crystal	system	observed	method	remark	calculated maximum bandgap in the neighbourhood of the Fermi energy [eV]
kesterite AgCuZnSnSe4	Ge_Sn defect, 1-in-4 replacement	AgCuZnSnSe4 (alloy, I-4): band gap 1.12 eV (film)	r2SCANh	doubtful	0.824